Calculated properties

At the strained cells' levels (r2SCAN, without spin-orbit coupling) level, the barium gallium nitride Ba3GaN3 in #176 shows a holes' deformation potential of 1.1 eV.

According to r2SCAN, for the best-conducting or the mean polarisation, the Li-Pd compound Li4Pd3 in #166 has an energy of the lowest plasmon for the best-conducting or the mean polarisation of 7.31 eV.

At the r²SCAN level, the (311) surface of titanium aluminum carbide Ti3Al3C in #227 shows a surface energy of 1.93 J/m².

At the r2SCAN+U level, the yttrium vanadium oxide YVO3 in #62 shows a volume of 11.3 Å³ per atom. In the lab, YVO3 (Pnma) shows a volume of 11.14 Å³/atom (diffraction).

According to r²SCAN, the (102) surface of indium aluminum phosphide In3AlP4 in #121 has an ionization potential of 5.58 eV.

At the Eliashberg theory (on r2SCAN's linear response, with PBEsol's spin-orbit correction) level, the Sc-Hf-Sn compound ScHfSn in #129 shows a Sommerfeld coefficient γ in r2SCAN, with any correction for spin-orbit coupling of 4.24 mJ/(mol K²), a superconducting temperature by anisotropic Eliashberg theory in r2SCAN, with any correction for spin-orbit coupling of 0.0 K, an electron-phonon coupling λ of 0.25, a superconducting temperature by isotropic Eliashberg theory in r2SCAN, with any correction for spin-orbit coupling of 0.0 K, a product of λ and the phonons' mean square energy in r2SCAN, with any correction for spin-orbit coupling of 60 meV² and a logarithmic mean energy of the phonons that couple of 12.8 meV.

At the HSE06 level, CaLaMgTaO6 in #7 shows a calculated least direct gap of 5.90 eV.

According to HSE06, β-ZnP2 in #14 has a calculated band gap of 1.44 eV. When it is measured, the band gap is 1.6 eV (a direct gap, at an unstated temperature, from exciton absorption spectra).

At the HSE06 level, olivine-type Ca2GeO4 shows a formation energy of -2.65 eV per atom.

At the r²SCAN level, the indium gallium aluminum oxide InGa2AlO6 in #15 shows a bulk modulus of 182 GPa.

According to r²SCAN, Zn3O(SO4)2 in #11 has a volume of 12.3 Å³ per atom. In the lab, it shows a volume of 12.29 Å³/atom (diffraction).

At the HSE06 level, the copper magnesium aluminum selenide CuMg2AlSe4 in #82 shows a calculated least direct gap of 2.76 eV.

According to HSE06, iseite (Mn2Mo3O8) has a calculated band gap of 2.41 eV.

At the r²SCAN level, the (110) surface of Cd2Nb2O7 in Fd-3m shows a surface energy of 1.24 J/m².

According to r2SCAN+rVV10, the niobium selenide NbSe4 in #2 (remark: without scattering by electrons) has a lattice thermal conductivity along a at 300 K by the Boltzmann equation in r2SCAN of 1.52 W/(m K), a lattice thermal conductivity along b at 300 K by the Boltzmann equation in r2SCAN of 1.72 W/(m K), a lattice thermal conductivity along c at 300 K by the Boltzmann equation in r2SCAN of 12.35 W/(m K), a mean lattice thermal conductivity with one isotope of each element at 300 K by the Boltzmann equation in r2SCAN of 5.11 W/(m K) and a lattice thermal conductivity in its best direction at 300 K by the Boltzmann equation in r2SCAN of 12.35 W/(m K).

At the Boltzmann equation in the hybrid HSE06 level, the aluminum vanadium oxide AlV3O9 in #15 shows a share of the lattice thermal conductivity that is tunnelling between modes at 300 K by the Boltzmann equation in HSE06 of 44.18 %, a ratio of the lattice thermal conductivity in HSE06 at 300 K in the best direction to that in the worst of 1.16, a lattice thermal conductivity in HSE06 at 300 K in the worst direction of 1.72 W/(m K), a mean width of the phonons, as a share of their frequency, in HSE06 at 300 K of 5.8 % and a mean lattice thermal conductivity at 300 K by the Boltzmann equation in HSE06 of 1.88 W/(m K).